Computed values

r²SCAN run on ScGa2BN4 (space group P3m1) finished: mean atomic volume = 10.8 Å³ per atom
LDA run on Mg2Bi (space group P6/mmm) finished: mean atomic volume = 25.1 Å³ per atom
LDA run on BiSbSTe₂ (space group R3m) finished: compression modulus = 40 GPa
vdW-DF-C09 run on TiGeSi (space group C2/c), uniaxially strained by +2% along [001], zero transverse strain finished: density of states N(E) averaged over approximately E_F ± 0.2 eV = 0.389 states/eV per atom
GGA-PBE run on CuPt-ordered GaAlAs₂ (space group R3m), uniaxially strained by -4.5% along [0001] finished: lowest optical phonon frequency at Γ (imaginary shown as negative) = 60.54 cm^-1
GGA-PBE run on B1 ZrN finished: elastic stiffness constant C44 = 119.9 GPa, Poisson's ratio (Hill) = 0.248, polycrystalline P-wave velocity = 7.925 km/s, transverse wave speed c_T in a polycrystalline solid = 4.586 km/s, elastic Debye temperature θ_D = 659.4 K; vs lab value: C44 = 138 GPa (rock salt), Poisson's ratio = 0.25, Debye temperature = 515 K (B1, calorimetric, computed per mole of metal atoms, not per mole of all atoms, low-temperature specific heat)
MACE-MPA-0+D3(BJ) (machine-learned potential) run on ZnCl2, sheet finished: lowest optical phonon frequency at Γ (imaginary shown as negative) = 104.1 cm^-1
GGA-PBEsol run on InGaAl₄As₆ (space group C222), -1.2% (001) biaxial strain finished: electron effective mass = 0.09 m₀
rev-vdW-DF2 run on Sn5Ge3O8 (space group Cm), at 1 GPa finished: electron effective mass = 0.38 m₀
HSE run on Rb2Au2Hf2PN3 (space group Fmm2) finished: computed electronic band gap = 1.19 eV
GGA-PBEsol run on BaPtBi (space group P6̄m2), under an applied pressure of 2 GPa finished: lattice parameter along the a axis = 4.683 Å, calculated density = 10.34 g/cm³, ⟨d_NN⟩ = 2.983 Å
GGA-PBE run on MgZn₇O₈ (space group Pm) finished: lattice parameter along the a axis = 5.678 Å, unit-cell edge length b = 3.286 Å, c-axis length = 10.56 Å, calculated density = 5.143 g/cm³, ⟨d_NN⟩ = 1.995 Å, conventional unit cell angle β = 90.00 °
GGA-PBEsol run on HfSiS (space group P4/nmm) finished: compression modulus = 147 GPa
GGA-PBEsol run on HfVO4 (space group Cmmm), +2.25% uniaxial strain along [001] finished: net spin moment = 0.17 Bohr magnetons per atom
TPSS run on SrMg₂N₂ (space group P4mm), uniaxially strained by -1.5% along [100] finished: electron effective mass = 0.24 m₀
GGA-PBE run on Nb₂SSe₃, 2D form finished: density of states N(E) averaged over approximately E_F ± 0.2 eV = 0.828 states/eV per atom
r²SCAN run on WC-type NbN (space group P-6m2), at 9 GPa finished: mean atomic volume = 10.6 Å³ per atom; vs lab value: NbN (P-6m2) at ambient pressure: volume = 10.44 Å³/atom (diffraction)
MACE-MPA-0 (machine-learned potential) run on Ti₂NBr (space group Pmm2), -0.75% (001) biaxial strain finished: strain energy = 0.980 meV atom⁻¹, average in-plane stress (tensile positive) = -1.481 GPa
LDA run on NbMoSn₂S₈ (space group Pmm2) (remark: doubtful: it includes the strain energy of another functional's geometry) finished: ΔH_f = -0.56 eV atom⁻¹
GGA-PBEsol run on 4H-Ag, P63/mmc symmetry prior to optimization (remark: doubtful) finished: average band velocity magnitude at E_F = 13.63 10⁵ m/s
Stillinger-Weber (force field) run on Cd₅Zn₂SSe₆ (space group R3m), +4.5% (101̄0) biaxial strain finished: strain energy = 34.62 meV atom⁻¹, average in-plane stress (tensile positive) = 4.633 GPa
RPBE run on S (space group P3₁21) (remark: doubtful: it relaxed to a cell whose proportions differ from the given one's by over 8%; without LO-TO splitting) finished: highest-frequency Γ mode without LO–TO splitting = 478 cm^-1; vs lab value: S (Fddd): highest zone-centre phonon = 477 cm⁻¹ (the highest of the modes with A_g symmetry, below 20 K, by vibrational spectroscopy)
GGA-PBEsol run on YAl₂Si₂ (space group P3̄m1) finished: calculated density = 3.368 g/cm³, ⟨d_NN⟩ = 2.581 Å, lattice parameter along the a axis = 4.177 Å, c-axis length = 6.495 Å, average distance from the Y site to its 6 nearest neighbors = 2.934 Å; vs lab value: a = 4.195, c = 6.581 Å (powder, X-ray diffraction)
rev-vdW-DF2 run on Ag₃Li₃Ga₂ (space group P6̄m2), with the lattice vectors of Ag₃Cu₃Ga₂ finished: computed electronic band gap = 0.00 eV
GGA-PBE run on ScSbTe3, sheet (remark: doubtful) finished: ionization energy = 4.23 eV
PW91 run on TiWTaC₃ (space group C2/c) finished: density of states N(E) averaged over approximately E_F ± 0.4 eV = 0.358 states/eV per atom
PET-OMat-S (machine-learned potential) run on ScGaO₃ (space group P6₃/mmc), +1.2% (112̄0) biaxial strain finished: mean atomic volume = 11.5 Å³ per atom
PET-MAD-S 1.6 (machine-learned potential) run on Ge₃Sn₃N₈ (space group P6̄), +2.4% (0001) biaxial strain finished: strain energy = 13.54 meV atom⁻¹, average in-plane stress (tensile positive) = 6.358 GPa
GGA-PBE run on half-Heusler ZrCoAs (remark: without LO-TO splitting) finished: highest-frequency Γ mode without LO–TO splitting = 247 cm^-1
GGA-PBEsol run on β-NaS, +1% (0001) biaxial strain finished: mean atomic volume = 22.1 Å³ per atom; vs lab value: unstrained NaS (R-3m): volume = 26.23 Å³/atom (diffraction)
PBE+U run on Ti2O3 (space group R-3m) (remark: doubtful: it relaxed to a cell whose proportions differ from the given one's by over 8%) finished: computed electronic band gap = 1.69 eV; vs lab value: Ti2O3 (corundum, R-3c): band gap = 0.1 eV (earlier experiment)
GGA-PBEsol run on C15 CaAl₂ finished: mean atomic volume = 20.9 Å³ per atom; vs lab value: volume = 21.49 Å³/atom (diffraction)